{"compound": "MoPt2-type Pt2V", "method": "WC", "density of states within about 0.2 eV of the Fermi level [states/eV per atom]": 0.697, "mean Fermi velocity [10⁵ m/s]": 4.581}
{"compound": "SnCa2S3", "space_group": "No. 164", "method": "PET-MAD-S 1.6 (machine-learned potential)", "volume [Å³/atom]": 23.9}
{"compound": "Zr2S2SeTe", "space_group": "P3m1", "method": "rev-vdW-DF2", "volume [Å³/atom]": 25.0}
{"compound": "PbGe3Si", "space_group": "No. 44", "method": "r2SCAN", "lattice constant a [Å]": 4.134, "lattice constant b [Å]": 4.138, "lattice constant c [Å]": 29.75, "density [g/cm³]": 5.914, "mean distance to the nearest neighbour [Å]": 2.508, "shortest distance from Ge to its first shell of neighbours [Å]": 2.452}
{"compound": "Sn4NiPd", "space_group": "No. 123", "system": "P = 2 GPa", "method": "HSEsol", "theoretical band gap [eV]": 0.00}
{"compound": "Sb3AsS2Se4", "space_group": "No. 8", "method": "HSEsol", "theoretical band gap [eV]": 0.62}
{"compound": "Y2InSbTe6", "space_group": "Cm", "system": "on the lattice of Bi2InSbTe6", "method": "r²SCAN+D3(BJ)", "mean distance to the nearest neighbour [Å]": 2.938, "mean distance from the Y site to its 6 nearest neighbours [Å]": 3.071}
{"compound": "GaAsS4", "space_group": "No. 82", "system": "P = 1.5 GPa", "method": "PBEsol", "lowest optical phonon at the zone centre (negative if imaginary) [cm⁻¹]": 84.81, "mean electronic relative permittivity": 7.226, "long-wavelength refractive index (mean over directions)": 2.688, "birefringence (extraordinary less ordinary index)": 0.129}
{"compound": "rock-salt ZnO", "space_group": "Fm-3m", "method": "AM05", "volume [Å³/atom]": 9.7, "expt.": "ZnO (P63mc): volume = 11.90 Å³/atom (293 K, diffraction)"}
{"compound": "MoWSe6", "space_group": "P4/n", "method": "HSE06", "density [g/cm³]": 5.026, "mean distance to the nearest neighbour [Å]": 2.336, "lattice constant a [Å]": 6.136, "lattice constant c [Å]": 13.23, "mean distance from the Se site to its first shell of neighbours [Å]": 2.410}
{"compound": "PbSnZrBa3O9", "space_group": "No. 156", "method": "HSE06", "volume [Å³/atom]": 14.7}
{"compound": "AlInZnSe3S", "space_group": "No. 1", "method": "r2SCAN", "highest zone-centre vibration of the computed cell [cm⁻¹]": 418.4, "energy of mixing from ZnInAlS4 and ZnInAlSe4 in the I-4 structure [meV/atom]": 3.170}